{"formula": "InGaTe2", "sg": "I4/mcm", "xc": "r²SCAN", "average volume per atom [Å³ per atom]": 30.9}
{"formula": "BaMgHfTiO6", "sg": "F-43m", "xc": "GGA-PBEsol", "ΔEf [eV/atom]": -2.99}
{"formula": "ordered Ge0.5Si2.5N4", "sg": "Pm", "case": "ε_[001] = -2.25%, uniaxial", "xc": "GGA-PBE", "strain-induced change in total energy [meV atom⁻¹]": 5.249, "uniaxial stress (tension positive) [GPa]": -6.545}
{"formula": "CuMn2AsSe4", "sg": "Cm", "case": "+2% biaxial (001) strain at constant perpendicular cell length", "xc": "GGA-PBEsol", "average nearest-neighbor distance ⟨dNN⟩ [Å]": 2.425, "shortest Mn–neighbor distance in the first coordination shell [Å]": 2.426, "maximum first-shell Mn–neighbour separation r_max [Å]": 2.551}
{"formula": "TiSSe", "sg": "P-6m2", "case": "constrained to the MoSSe lattice", "xc": "GFN1-xTB (tight binding)", "remark": "doubtful: it relaxed to a cell whose proportions differ from the given one's by over 8%", "calculated energy band gap [eV]": 0.00}
{"formula": "ordered BaZr0.5Ti0.5O3", "sg": "P4/mmm", "case": "-2.4% (110) biaxial strain", "xc": "rigid-ion Morse (force field)", "strain-induced change in total energy [meV atom⁻¹]": 16.18, "average in-plane stress (tensile positive) [GPa]": -8.255}
{"formula": "LiBiCr4O8", "sg": "Imm2", "xc": "GGA-PBE", "remark": "doubtful: it includes the strain energy of another functional's geometry", "ΔEf [eV/atom]": -1.82}
{"formula": "Ta3Co5B2", "sg": "P4/mbm", "xc": "GGA-PBE", "maximum atom-resolved spin moment [μ_B]": 0.010}
{"formula": "ScSi2NbO8", "sg": "I-4m2", "xc": "GGA-PBEsol", "electron effective mass [mₑ]": 1.88}
{"formula": "BiSbS3", "case": "sheet", "xc": "LDA", "valence band maximum below the vacuum level [eV]": 6.42}
{"formula": "ordered AlSb0.25As0.75", "sg": "P-43m", "case": "+1.5% biaxial (001) strain at constant perpendicular cell length", "xc": "MACE-MPA-0+D3(BJ) (machine-learned potential)", "remark": "without LO-TO splitting", "maximum zone-center phonon frequency (no LO-TO splitting) [cm⁻¹]": 328}
{"formula": "MnCoPt", "sg": "I4mm", "xc": "r²SCAN", "net spin moment [Bohr magnetons per atom]": 0.00}
{"formula": "PtCu5", "sg": "Cmmm", "case": "ε_[001] = +2%, uniaxial", "xc": "r²SCAN", "DOS within ~0.2 eV of EF [states/eV per atom]": 0.295, "strain-induced change in total energy [meV atom⁻¹]": 1.598, "uniaxial stress (tension positive) [GPa]": 2.259}
{"formula": "Sc2ZnPb", "sg": "P4/mmm", "case": "[100] axis strained by +4.5%, remaining dimensions unchanged", "xc": "PET-OMat-S (machine-learned potential)", "strain-induced change in total energy [meV atom⁻¹]": 9.319, "uniaxial stress (tension positive) [GPa]": 2.876}
{"formula": "3C-AlN", "case": "ε_[001] = +1%, uniaxial", "xc": "r²SCAN", "static dielectric constant": 8.1, "expt.": "AlN (F-43m): static permittivity 8.07 (film, from the ellipsometric dielectric function)"}
{"formula": "GaAl2N3", "sg": "P3m1", "case": "P3m1 order with 17% unlike pairs", "xc": "LDA", "average volume per atom [Å³ per atom]": 10.5}
{"formula": "ordered Cd0.5Hg0.5S0.25Te0.75", "sg": "Pm", "case": "-1.2% (100) biaxial strain", "xc": "PBE+D3(BJ)", "strain-induced change in total energy [meV atom⁻¹]": 1.112, "average in-plane stress (tensile positive) [GPa]": -0.430}
{"formula": "AgCrS2", "sg": "R3m", "xc": "revPBE", "maximum atom-resolved spin moment [μ_B]": 2.691, "expt.": "ordered moment 2.66 μB (for Cr, at 1.5 K, by neutron diffraction, on a powder)"}
{"formula": "Li12Mn4SO11", "sg": "Amm2", "xc": "B3LYP", "remark": "not the ground state", "calculated energy band gap [eV]": 1.54}
{"formula": "AuCu3Sn4", "sg": "P2/m", "xc": "GGA-PBEsol", "average volume per atom [Å³ per atom]": 19.4}
{"formula": "Ag2Pb", "sg": "Fm-3m", "xc": "RPBE", "calculated energy band gap [eV]": 0.00}
{"formula": "MgTe", "sg": "Fm-3m", "case": "+0.5% (001) biaxial strain", "xc": "WC", "average volume per atom [Å³ per atom]": 26.1, "expt.": "unstrained MgTe (P63mc): volume 33.00 Å³/atom (diffraction)"}
{"formula": "ordered NiGe0.25Si0.75", "sg": "Cmc21", "xc": "PET-OMat-S (machine-learned potential)", "remark": "doubtful: it relaxed to a cell whose proportions differ from the given one's by over 8%", "minimum optical phonon frequency ω_min at the Γ point (imaginary modes negative) [cm⁻¹]": 91.83}
{"formula": "TiNbAl6", "sg": "P4/mmm", "xc": "GGA-PBEsol", "volumetric mass density [g cm⁻³]": 4.023, "average nearest-neighbor distance ⟨dNN⟩ [Å]": 2.698, "length of lattice vector a [Å]": 3.816, "cell length c [Å]": 8.580, "⟨d⟩ from the Nb site to its 12 NNs [Å]": 2.821}
{"formula": "K2HgSnCl6", "sg": "P4/mmm", "xc": "GGA-PBE", "volumetric mass density [g cm⁻³]": 3.132, "average nearest-neighbor distance ⟨dNN⟩ [Å]": 2.881, "length of lattice vector a [Å]": 5.469, "cell length c [Å]": 10.82, "⟨d⟩ from the Hg site to its 6 NNs [Å]": 2.703}
{"formula": "cubic SrHfO3", "sg": "Pm-3m", "case": "at a pressure of 8 GPa", "xc": "GGA-PBE", "remark": "doubtful", "hole effective mass (harmonic mean over directions) [mₑ]": 1.223}
{"formula": "SiPbN2F2", "sg": "Cmmm", "xc": "GGA-PBEsol", "average volume per atom [Å³ per atom]": 11.7}
{"formula": "HfWO5", "sg": "Pmn21", "xc": "PET-OMAD-S (machine-learned potential)", "average volume per atom [Å³ per atom]": 14.1}
{"formula": "HfSnO4", "sg": "P-4m2", "xc": "revPBE", "calculated energy band gap [eV]": 1.87}
{"formula": "Ag2ZnGeS4", "sg": "I-42m", "xc": "GGA-PBE", "calculated minimum vertical band gap [eV]": 0.492, "expt.": "band gap 2.5 eV (tetragonal)"}
{"formula": "W", "sg": "Fm-3m", "xc": "vdW-DF", "average volume per atom [Å³ per atom]": 16.8, "expt.": "W (Im-3m): volume 15.85 Å³/atom (diffraction)"}
{"formula": "MoAg", "sg": "Cmmm", "case": "+2% biaxial strain in the (100) plane", "xc": "GGA-PBE", "remark": "doubtful", "length of lattice vector a [Å]": 3.354, "lattice constant b [Å]": 4.119, "cell length c [Å]": 4.793, "shortest Ag–neighbor distance in the first coordination shell [Å]": 2.656, "maximum first-shell Ag–neighbour separation r_max [Å]": 3.160}